Calculated properties

| formula | space group | case | functional | remark | calculated band gap Eg [eV] | experiment |
|---|---|---|---|---|---|---|
| CsRbCa₂As₂ | P4mm | - | RS-DDH | - | 2.2 | - |
| Zr2VN3 | Immm | - | PBEsol+SOC | - | 0.0 | - |
| CaLa₃ | P6̄m2 | - | r2SCAN meta-GGA | - | 0.0 | - |
| chalcopyrite MgSiP₂ | I4̄2d | - | DD-r2SCANH | - | 2.2 | band gap = 2.03 eV (chalcopyrite, 298 K, pseudodirect, E perpendicular to c, photoconductivity) |
| Pb4SnS5 | R-3m | on the lattice of Pb4SnSe5 | LAK | - | 1.1 | unstrained Pb0.8Sn0.2S (alloy, Pnma): band gap = 1.22 eV (295 K, diffuse reflectance) |
| Hf2SnPtSe8 | P2/m | +2.4% uniaxial strain along [100], other dimensions held | HSE06+D3(BJ) | - | 0.0 | - |
| V₂BC | Amm2 | in the Ti₂BC lattice | HSE06 hybrid DFT | - | 0.0 | - |
| Ca2Al2Se5 | P-3m1 | - | HSE12s | - | 1.8 | - |
| Na₃As | P6₃/mmc | - | LDA (VWN) | doubtful: the gap is so narrow that the bands may be crossed or inverted | 0.1 | - |
| ordered Sn₀.₁Ge₀.₃Si₀.₆ | Imm2 | -1.5% isotropic strain within the (100) plane | GFN1-xTB (tight binding) | - | 0.0 | - |
| BaCu2AsP | I4mm | on the lattice of BaRh2AsP | DFT-LDA | - | 0.0 | - |
| ordered MgS₀.₄Te₀.₆ | I4̄m2 | +5.4% [110]/[001] shear strain | r2SCAN+D3(BJ) | - | 2.9 | - |
| NiGa₂O₄ | P3̄m1 | - | rVV10 | - | 0.0 | NiGa2O4 (alloy, Fd-3m): band gap = 3.8 eV (film, spectroscopic ellipsometry) |
| Cs2K2ZnBiP | R3m | - | DFT (PBEsol) | - | 0.6 | - |
| NbPdS2 | P-6m2 | - | OFR2 | - | 0.0 | - |
| ZnPdP | F4̄3m | - | HSE06 hybrid DFT | - | 0.0 | - |